DFT results

* skippenite (Bi2Se2Te) (R-3m), sheet, 3-layer-thick film: LDA (VWN) calculated energy band gap 0.56 eV [experimental value: bulk Bi2Se2Te (alloy, R-3m): band gap 0.25 eV (ARPES at 10-80 K)]
* hexagonal close-packed Ti, (0001) slab, d_slab = 11.5 Å: DFT (PBEsol) density of states within about 0.2 eV of the Fermi energy 1.420 states/eV per atom
* ScCu2InO4 (P-3m1), (11-20) surface, 4.8 Å film: DFT-LDA ionisation energy 4.62 eV
* AlTi (P4/nmm): PET-OMat-S (machine-learned potential) formation energy from the elements -0.19 eV atom⁻¹ [experimental value: AlTi (δ): formation enthalpy -73.9 kJ/mol]